Al2 N1 P1 [R3m, #160] (+1% uniaxial strain along [1-100]) was studied in PET-MAD-S 1.6 (machine-learned potential), where its lowest optical phonon at the zone centre (negative if imaginary) equals 167.0 cm⁻¹.
In experiments on LaAlO3 (R-3c), the band gap is 5.6 eV (single crystal, optical measurement). rhombohedral LaAlO3 [R-3c] was studied in LAK, where its calculated band gap equals 4.8 eV.
ordered CdSe0.25Te0.75 [Cm, #8] (+2.4% biaxial strain in the (100) plane) was studied in mBJ, where its hole mass (harmonic mean over directions) equals 0.352 m_e.
Within DFT (PBEsol), an isolated sheet of Nb1 O3 S1 W1 is found to have a calculated band gap of 0.0 eV.
La1 Ni2 Si2 [I4/mmm, #139] was studied in DFT (PBE), where its energy of formation equals -0.7 eV per atom.
Within DFT (PBE), Ba2 O9 Sn3 Sr1 [Cmmm, #65] is found to have a calculated smallest direct gap of 1.072 eV.
GeSe2 [I-42d] (+4.5% uniaxial strain along [001], other dimensions held) was studied in DFT (PBEsol), where its energy relative to the unstrained cell equals 6.458 meV/atom and its uniaxial stress, positive in tension equals 1.673 GPa.
scheelite-type ThGeO4 (+1.5% biaxial strain in the (001) plane) was studied in r2SCAN meta-GGA (remark: doubtful), where its hole mass (harmonic mean over directions) equals 1.740 m_e.